r²SCAN+D3(BJ) predicts that Rb$_{2}$ZrCl$_{4}$Br$_{2}$ [C2/m, No. 12] has a computed largest energy gap near the Fermi level of 3.512 eV and a computed energy gap between occupied and unoccupied states of 3.512 eV. As measured, Rb2ZrCl4Br2 (alloy, Fm-3m) has an optical gap of 3.78 eV (optical band gap).

HSE06 predicts that ScBi$_{3}$S$_{6}$ [R-3, No. 148] has a computed largest energy gap near the Fermi level of 2.612 eV and a computed energy gap between occupied and unoccupied states of 2.612 eV.

HSE06 gives CuAlSnSe$_{4}$ [I-4, No. 82] a computed largest energy gap near the Fermi level of 1.778 eV and a computed energy gap between occupied and unoccupied states of 1.778 eV. In experiments on CuAlSnSe4 (tetragonal), the band gap is 1.9 eV.

r²SCAN+SOC predicts that I substituting for Br (site 1 of 8) in RbBr4 [P1] (1 in 24) has a computed largest energy gap near the Fermi level of 1.978 eV and a computed energy gap between occupied and unoccupied states of 1.978 eV.

HSE06 predicts that the $\mathrm{Mg_{Sc}}$ defect (site 2 of 3) in Y$_{2}$Sc$_{3}$AlN$_{6}$ [C2, No. 5] (1 in every 12 substituted) has a computed largest energy gap near the Fermi level of 1.560 eV and a computed energy gap between occupied and unoccupied states of 0.000 eV.

HSE06 predicts that the $\mathrm{Ga_{B}}$ defect (site 1 of 2) in beta-tin tetraborate (1 in every 16 substituted) has a computed largest energy gap near the Fermi level of 4.797 eV and a computed energy gap between occupied and unoccupied states of 4.797 eV.

HISS+SOC gives TlBi$_{2}$Cl$_{7}$ [P-1, No. 2] a computed largest energy gap near the Fermi level of 3.933 eV and a computed energy gap between occupied and unoccupied states of 3.933 eV.

HSE06 gives a neutral P vacancy in BPSe4 [I-4] (30-atom cell) a computed largest energy gap near the Fermi level of 1.781 eV, a computed energy gap between occupied and unoccupied states of 0.000 eV, a net spin magnetic moment per cell of 1 μ_B and a maximum local spin moment of 0.125 μ_B.